DFT results

We ran r2SCAN on orthorhombic ordered W0.25Mo0.75C (space group Pmm2, #25) (biaxial ε∥ = +2.4%, (001) plane) and found that its lattice constant a is 2.892 Å, its lattice constant b is 5.974 Å, its lattice constant c is 4.980 Å, its density is 10.03 g/cm³, its mean distance to the nearest neighbour is 2.209 Å and its shortest distance from C to its first shell of neighbours is 2.203 Å. We ran rev-vdW-DF2 on W2Mo2Se3Te5 (space group P3m1) (-0.8% biaxial strain in the (0001) plane) and found that its mean electron effective mass is 0.70 electron masses. When Li14Fe2O9 (space group P1) is calculated with r2SCAN, the largest spin moment on one atom is 3.450 μB. When TiVO4 (space group Cmmm) (-0.5% uniaxial strain along [001]) is calculated with PW91, the net magnetic moment is 0.17 μB per atom. When moncheite (PtTe2) (+2% biaxial strain parallel to (10-10), zero out-of-plane strain) is calculated with r2SCAN+rVV10 (remark: doubtful), the mean Fermi velocity is 5.295 10⁵ m/s. We ran GLLB-SC on Cd3SeTe2 (space group I-4m2) (at 3 GPa) and found that its calculated band gap is 1.47 eV. When trigonal Cs2LiFeF6 (space group P-3m1, #164) is calculated with AM05, the largest spin moment on one atom is 4.111 μB. When elpasolite Cs2LiYCl6 (space group Fm-3m) is calculated with PBE, the volume is 30.2 Å³ per atom. Measurements on it find a volume of 28.82 Å³/atom (diffraction). When tetragonal Fe5Co2PdNi2 (space group P4/mmm, #123) is calculated with PET-OMat-S (machine-learned potential), the lowest optical phonon at the zone centre (negative if imaginary) is 77.19 cm⁻¹. We ran PBE on tetragonal Ca3LaGe8 (space group P-4m2, #115) (+1% biaxial strain parallel to (100), zero out-of-plane strain) and found that its density of states within about 0.4 eV of the Fermi level is 0.350 states/eV per atom, its energy relative to the unstrained cell is 1.607 meV/atom and its mean in-plane stress, positive in tension is 1.196 GPa. When hexagonal ordered GaTe0.5Se0.5 (space group P-6m2, #187) is calculated with PET-OMAD-S+D3(BJ) (machine-learned potential), the shear modulus (Hill average) is 20.97 GPa, the Young's modulus (Hill average) is 52.91 GPa, the elastic constant C11 is 84.25 GPa, the elastic constant C12 is 25.65 GPa, the elastic constant C13 is 15.62 GPa and the elastic constant C33 is 58.15 GPa. We ran PBE on orthorhombic La2IrSn4 (space group Amm2, #38) and found that its volume is 27.3 Å³ per atom. When a sheet of Sn2SeS3 (+3% biaxial strain in its plane) is calculated with HSE06@PBE, the electron affinity is 5.22 eV. We ran GLLB-SC on an atomically thin sheet of InGe2SbS5 (biaxially strained in plane by +1.2%) and found that its hole mass (harmonic mean over directions) is 0.810 m_e. When trigonal Fe3PdPtNi (space group P3m1, #156) is calculated with MACE-MPA-0 (machine-learned potential), the elastic constant C44 is 37.23 GPa, the Poisson's ratio (Hill average) is 0.378, the longitudinal speed of sound in a polycrystal is 4.809 km/s, the transverse speed of sound in a polycrystal is 2.129 km/s and the elastic Debye temperature is 301.8 K. When tetragonal Pb2SnTiO6 (space group I4mm, #107) is calculated with SevenNet-0 (machine-learned potential), the volume is 13.5 Å³ per atom. We ran PET-OMat-S (machine-learned potential) on cubic Ce (space group Im-3m, #229) and found that its energy relative to the fcc structure is 260.9 meV/atom. We ran LDA (VWN) on hexagonal WCrP2Cl2 (space group P-6m2, #187) (1.5 GPa) and found that its density of states within about 0.2 eV of the Fermi level is 0.812 states/eV per atom. When tetragonal ordered PbZr0.5Ti0.5O3 (space group P4/mmm, #123) (4.5 GPa) is calculated with PBEsol, the calculated band gap is 1.60 eV. We ran SevenNet-l3i5 (machine-learned potential) on cubic LiLaHfTiO6 (space group F-43m, #216) and found that its lowest optical phonon at the zone centre (negative if imaginary) is -212.4 cm⁻¹. We ran PBE on tetragonal ZrOS (space group P4/nmm, #129) (biaxial ε∥ = +1.5%, (001) plane) and found that its strain normal to the (001) plane is -1.143 %. We ran PBE on an atomically thin sheet of NbWReS6 (+0.5% in-plane uniaxial strain perpendicular to the shortest lattice vector) and found that its lattice constant a is 3.203 Å, its lattice constant b is 16.73 Å, its mean distance to the nearest neighbour is 2.414 Å, its height between the outermost atoms is 3.206 Å, its shortest distance from Nb to its first shell of neighbours is 2.463 Å and its longest distance from Nb to its first shell of neighbours is 2.463 Å. When tetragonal TaTiCo6 (space group P4/mmm, #123) is calculated with PET-OMat-S (machine-learned potential), the bulk modulus is 209 GPa. When monoclinic ordered Cd0.875Hg0.125S (space group Cm, #8) (biaxial ε∥ = -2%, (010) plane) is calculated with PBEsol, the calculated smallest direct gap is 0.851 eV. We ran PET-OMAD-S (machine-learned potential) on tetragonal ZrWO5 (space group I4mm, #107) and found that its volume is 19.5 Å³ per atom. When monoclinic Ga2AlBP4 (space group Pm, #6) is calculated with PBEsol, the mean distance from the P site to its first shell of neighbours is 2.231 Å. We ran LDA on rhombohedral AgInSe2 (space group R3m, #160) and found that its density of states within about 0.2 eV of the Fermi level is 0.179 states/eV per atom, its mean Fermi velocity is 2.920 10⁵ m/s and its energy relative to the I-42d structure is 69.40 meV/atom. We ran PBE+D3(BJ) on monoclinic WTaS2Te2 (space group Pm, #6) and found that its volume is 22.2 Å³ per atom. We ran PBE on beta-CoGa and found that its formation energy is -0.25 eV per atom. In the lab, it shows a formation enthalpy of -71 kJ/mol (B2). We ran PBE+D3(BJ) on monoclinic ordered Hf0.5Zr0.5S2 (space group C2/m, #12) (biaxial ε∥ = +0.5%, (100) plane) and found that its volume is 21.8 Å³ per atom. We ran SevenNet-0 (machine-learned potential) on MgZnGe4O10 (space group Amm2) and found that its bulk modulus is 166 GPa. When YSnGe (space group Cmcm) is calculated with MACE-MPA-0 (machine-learned potential), the formation energy is -0.56 eV per atom.